Calculated properties

We ran LDA on Al$_4$P$_3$As (space group Amm2, orthorhombic) ((001)-plane biaxial strain: -1%) and found that its electron effective mass m* is 0.31 m_0. When HfZrMo$_2$Si$_2$ (space group Pmc2$_1$, orthorhombic) ((001)-plane biaxial strain: +1.6%) is calculated with GGA-PBEsol, the volume per atom is 17 Å³/atom. We ran LDA on SiGe$_5$N$_8$ (space group Pm, monoclinic) ((010)-plane biaxial strain: +0.75%) and found that its calculated bandgap energy is 2.5 eV. We ran PET-OMat-S (machine-learned potential) on Co₂PtRuSi₄ (space group Pm) and found that its lowest zone-center optical phonon frequency (negative if imaginary) is 111.7 cm^-1. When Ta2NbSi6 (space group C222) (-1.2% uniaxial strain along [010]) is calculated with r²SCAN, the calculated bandgap energy is 0.0 eV. We ran GGA-PBEsol on Chevrel-phase Mo$_6$TlS$_8$ and found that its volume per atom is 18 Å³/atom. When LaAgOS (space group P4/nmm) is calculated with revPBE, the calculated lowest direct bandgap is 1.398 eV. When In2SnV3O8 (space group Cc) is calculated with PBE+U, the formation enthalpy is -2.0 eV per atom. We ran rSCAN on Sn$_4$PbGeTe$_6$ (space group C2/m, monoclinic) (remark: doubtful: it includes the strain energy of another functional's geometry) and found that its formation enthalpy is -0.2 eV per atom. We ran GGA-PBEsol on GeSiO$_4$ (space group Cmmm, orthorhombic) ((100)-plane biaxial strain: -1%) and found that its cell length a is 6.085 Å, its unit cell dimension b is 6.068 Å, its cell length c is 2.757 Å, its density is 5.373 g/cm³, its average nearest-neighbor distance ⟨d$_{NN}$⟩ is 1.802 Å and its shortest Si nearest-neighbour distance is 1.783 Å. When AgAsBr4 (space group C2/m) is calculated with PBE+D3(BJ), the electron effective mass m* is 0.56 m_0. When Nb$_3$W$_2$Mo (space group P3m1, trigonal) is calculated with GGA-PBE, the cell length a is 4.568 Å, the cell length c is 5.609 Å, the density is 12.16 g/cm³, the average nearest-neighbor distance ⟨d$_{NN}$⟩ is 2.787 Å, the shortest W nearest-neighbour distance is 2.783 Å and the largest W–ligand distance in the first coordination shell is 2.826 Å. When GeHf$_2$O$_6$ (space group C222, orthorhombic) (under an applied pressure of 2 GPa) is calculated with GGA-PBEsol, the electron effective mass m* is 0.61 m_0. When VMnAl$_2$B$_2$ (space group Amm2, orthorhombic) (under biaxial strain of +2% in the (001) plane, other dimensions fixed) is calculated with PET-OMat-S (machine-learned potential), the strain energy is 9.909 meV/atom and the ⟨σ$_∥$⟩ (tension positive) is 7.358 GPa. When magnesium metastannate (MgSnO$_3$) (space group Pm$\bar{3}$m, cubic) is calculated with PBEsol0, the calculated lowest direct bandgap is 4.144 eV. When Sn3Ge2SiN8 (space group Pm) (+2% biaxial strain in the (001) plane) is calculated with PBE0@PBE, the calculated lowest direct bandgap is 2.930 eV. When cadmium indium selenide (CdIn$_2$Se$_4$) (space group P$\bar{4}$2m, tetragonal) is calculated with HSE06@PBE, the calculated lowest direct bandgap is 1.686 eV. In experiments on it, the smallest direct gap is 1.73 eV (α, absorption edge). When Al2AsSb (space group P-4m2) is calculated with r2SCAN+D3(BJ), the formation enthalpy is -0.4 eV per atom. When MgCd$_3$S$_4$ (space group R3m, rhombohedral) is calculated with GGA-PBEsol, the electron effective mass m* is 0.15 m_0. When chalcopyrite lithium thioindate (space group I$\bar{4}$2d, tetragonal) is calculated with revPBE, the volume per atom is 24 Å³/atom. As measured, LiInS2 (Pna21) has a volume of 22.43 Å³/atom (diffraction). We ran GGA-PBE on SiC (space group P3m1) (+1.5% biaxial strain in the (0001) plane) and found that its cell length a is 3.141 Å, its cell length c is 12.62 Å, its density is 3.087 g/cm³, its average nearest-neighbor distance ⟨d$_{NN}$⟩ is 1.903 Å, its shortest Si nearest-neighbour distance is 1.901 Å and its largest Si–ligand distance in the first coordination shell is 1.918 Å. Experiment gives unstrained SiC (6H, P63mc) a density of 3.22 g/cm³ (ceramic, 298 K, hot-pressed SiC-N grade, minor sintering additives, about 0.6 wt% O). When BST50 (BaSrTi$_2$O$_6$) (space group P4mm, tetragonal) (under biaxial strain of +3% in the (001) plane, other dimensions fixed) is calculated with AM05, the electron effective mass m* is 0.62 m_0. We ran SCAN on a sheet of Sn3S5Se (remark: doubtful) and found that its conduction band minimum below the vacuum level is 5.2 eV. When HfSnO$_4$ (space group I4$_1$/a, tetragonal) is calculated with HSE06@PBE, the calculated lowest direct bandgap is 4.847 eV. We ran PBE+U on EuPtCl$_4$ (space group Pbcn, orthorhombic) and found that its maximum site-projected spin moment is 6.740 μB. We ran GGA-PBE on elpasolite CLYC (under an applied pressure of 3 GPa) (remark: without LO-TO splitting) and found that its highest-frequency Γ mode without LO–TO splitting is 300 cm^-1. When Mg$_4$CdZnO$_6$ (space group P$\bar{3}$m1, trigonal) is calculated with SevenNet-0 (machine-learned potential), the Hill shear modulus is 67.95 GPa, the Young's modulus (Voigt–Reuss–Hill average) is 177.3 GPa, the c$_{11}$ is 252.2 GPa, the c$_{12}$ is 103.0 GPa, the c$_{13}$ is 92.74 GPa and the c$_{33}$ is 281.2 GPa. When Sn$_3$GeO$_8$ (space group C2/m, monoclinic) ((010)-plane biaxial strain: +1.5%) is calculated with GGA-PBEsol, the electron effective mass m* is 0.18 m_0. We ran rev-vdW-DF2 on Sc2Ge2S5 (space group P-3m1) and found that its density is 3.530 g/cm³, its average nearest-neighbor distance ⟨d$_{NN}$⟩ is 2.597 Å, its cell length a is 3.761 Å, its cell length c is 15.19 Å and its average distance from the S site to its first coordination shell is 2.655 Å. When IrCoSi$_4$ (space group P4/mmm, tetragonal) is calculated with r²SCAN, the calculated bandgap energy is 0.0 eV. We ran LDA on W$_2$SSe$_3$ (space group Pmn2$_1$, orthorhombic) (remark: doubtful) and found that its electron effective mass m* is 0.45 m_0. When ZrSiC$_2$ (space group P3m1, trigonal) is calculated with GGA-PBE, the calculated bandgap energy is 0.8 eV.